Calculated properties

NiCm6Si2S14 (space group P3) by DFT (r2SCAN) → calculated smallest direct gap 1.78 eV
Li2Sr6Cr2ON8 (space group P-1) by hybrid DFT (HSE06) → calculated smallest direct gap 2.80 eV, calculated fundamental gap including spin–orbit effects 2.76 eV
ε-gallium(II) telluride by hybrid DFT (HSE06) → calculated smallest direct gap 1.43 eV, calculated fundamental gap including spin–orbit effects 0.96 eV, calculated min. direct gap (incl. SOC) 1.33 eV [observed: GaTe (C2/m): band gap = 1.66 eV (298 K); GaTe (P63/mmc): smallest direct gap = 1.45 eV (film, optical transmission)]
AgPd2AuF8 (space group P-1) by hybrid DFT (HSE06) → calculated smallest direct gap 1.17 eV
NaGeSbO5 (space group Pna21) by hybrid DFT (HSE06) → calculated smallest direct gap 4.46 eV, calculated fundamental gap including spin–orbit effects 4.46 eV, calculated min. direct gap (incl. SOC) 4.46 eV
AcMo3(BO3)4 (space group R32) by r2SCAN+U → calculated smallest direct gap 4.30 eV, calculated fundamental gap including spin–orbit effects 4.27 eV
YCdIO6 (space group P-31c) by hybrid DFT (HSE06) → calculated smallest direct gap 3.56 eV, calculated fundamental gap including spin–orbit effects 3.41 eV, calculated min. direct gap (incl. SOC) 3.56 eV
Fr2SeI4 (space group I4/mmm) by hybrid DFT (HSE06) → calculated smallest direct gap 2.48 eV, calculated fundamental gap including spin–orbit effects 2.31 eV, calculated min. direct gap (incl. SOC) 2.39 eV
Sr2CuCrO3S (space group P4/nmm) by DFT (r2SCAN) → calculated smallest direct gap 1.82 eV
rubidium chlorate (RbClO3) (space group R3m) by hybrid DFT (HSE06) → calculated smallest direct gap 6.88 eV, calculated fundamental gap including spin–orbit effects 6.87 eV
Ba2As2O7 (space group P-1) by DFT (r2SCAN) → calculated smallest direct gap 4.42 eV
Ra3In2UO9 (space group P-3m1) by hybrid DFT (HSE06) → calculated smallest direct gap 3.17 eV, calculated fundamental gap including spin–orbit effects 2.95 eV, calculated min. direct gap (incl. SOC) 2.99 eV
Ra2CuO2Br (space group R-3m) by r2SCAN+rVV10 → calculated smallest direct gap 2.41 eV, calculated fundamental gap including spin–orbit effects 2.22 eV
RuMo2Se4 (space group P1) by hybrid DFT (HSE06) → calculated smallest direct gap 1.11 eV, calculated fundamental gap including spin–orbit effects 1.04 eV [observed: RuMo2Se4 (Chevrel phase, R-3): band gap = 1.3 eV]
Tl2O2BrCl (space group Pmm2) by hybrid DFT (HSE06) → calculated smallest direct gap 1.78 eV, calculated fundamental gap including spin–orbit effects 1.67 eV, calculated min. direct gap (incl. SOC) 1.73 eV
MgV8O20 (space group Pm) by hybrid DFT (HSE06) → calculated smallest direct gap 1.50 eV
ScRhO3 (space group Pnma) by hybrid DFT (HSE06) → calculated smallest direct gap 2.88 eV, calculated fundamental gap including spin–orbit effects 2.87 eV
V5S6 (space group P-31c) by hybrid DFT (HSE06) → calculated smallest direct gap 0.72 eV
C15H14N2O6 (space group P-1) by hybrid DFT (HSE06) → calculated smallest direct gap 3.03 eV, calculated fundamental gap including spin–orbit effects 3.03 eV
YMg2MnH8 (space group P-3m1) by hybrid DFT (HSE06) → calculated smallest direct gap 2.71 eV, calculated fundamental gap including spin–orbit effects 2.18 eV
KTl3F6 (space group P2_1/c) by hybrid DFT (HSE06) → calculated smallest direct gap 4.30 eV, calculated fundamental gap including spin–orbit effects 4.26 eV, calculated min. direct gap (incl. SOC) 4.26 eV
Cs4TlNp3O12 (space group Im-3m) by hybrid DFT (HSE06) → calculated smallest direct gap 2.59 eV
Cs2Li3GaO4 (space group Ibam) by hybrid DFT (HSE06) → calculated smallest direct gap 5.54 eV, calculated fundamental gap including spin–orbit effects 5.51 eV
zinc metavanadate (ZnV2O6) (space group C2/c) by hybrid DFT (HSE06) → calculated smallest direct gap 3.66 eV, calculated fundamental gap including spin–orbit effects 3.62 eV [observed: ZnV2O6 (C2/m): smallest direct gap = 2.6 eV (powder, diffuse reflectance), band gap = 2.09 eV (powder, diffuse reflectance)]